DFT results

As measured, bulk Al2Se3 (Cc) has a band gap of 3.1 eV. According to PBE0@PBE, the (010) surface plane of Al2Se3 (space group Cc, #9) (6.7 Å film) has a calculated electronic band gap of 3.69 eV.
Experimentally, bulk CdZnSe2 (alloy, F-43m) has a band gap of 2.1 eV (experimental value quoted from Adachi's 2009 compilation). According to GLLB-SC, the (11-20) surface plane of CdZnSe2 (space group P3m1, #156) (4.1 Å film) has a calculated electronic band gap of 4.19 eV.
At the DFT-PBEsol level, the (11-20) surface plane of SrGaAl (space group P-6m2, #187) (4.4 Å film) shows a calculated electronic band gap of 0.00 eV.
According to vdW-DF-C09, the (010) surface plane of AlB3N3P (space group Cm, #8) (5.6 Å film) has a calculated electronic band gap of 1.65 eV.
At the HSE03 level, the (110) surface plane of cubic BSb (5.5 Å film) shows a calculated electronic band gap of 0.00 eV.
As measured, MoSSe (Janus 1H monolayer, P3m1) has an optical gap of 1.75 eV (monolayer, 77 K, photoluminescence). According to HSE03, a 2D form of MoSSe (space group P-3m1, #164) (2 layers) has a calculated electronic band gap of 1.60 eV.
According to DFT-HSE06, the (11-20) surface plane of PbMgSeTe (space group R3m, #160) (4.3 Å film) has a calculated electronic band gap of 2.59 eV.
At the DFT-PBEsol level, the (11-20) surface plane of SrCdF4 (space group R-3m, #166) (7.9 Å film) shows a calculated electronic band gap of 4.01 eV.
According to DFT-r2SCAN, the (110) surface of LiPd2Sb (space group Fm-3m) (9.0 Å film) has a calculated electronic band gap of 0.00 eV.
According to HSEsol, the (11-20) surface plane of Al4P2AsSb (space group R3m, #160) (6.0 Å film) (remark: doubtful: the step to a band edge, which was taken from another method's bands, may not hold here) has a calculated electronic band gap of 0.55 eV.
According to DFT-PBEsol, the (110) surface plane of CoPtPdNi (space group P4mm, #99) (5.6 Å film) has a calculated electronic band gap of 0.00 eV.
According to LDA (VWN), a sheet of ScSbSeTe2 (space group R3m) (3 layers) has a calculated electronic band gap of 0.00 eV.
Experimentally, InSe (gamma, layered, R3m) has an optical gap of 1.9 eV (few layers, 2 layers, photoluminescence). At the PBE0@PBE level, a sheet of gamma-InSe (space group R3m) (1 layer) shows a calculated electronic band gap of 3.02 eV.
According to PBEsol0, the (001) surface of CuZn2As2O8 (space group P-1) (6.3 Å film) has a calculated electronic band gap of 4.58 eV.
At the DFT-PBEsol level, the (010) surface of MgGeAs2 (space group Pna21) (4.2 Å film) shows a calculated electronic band gap of 1.29 eV.
According to RPBE, the (0001) surface plane of SiSn (space group P-6m2, #187) (14.1 Å film, hydrogen-capped) has a calculated electronic band gap of 0.34 eV.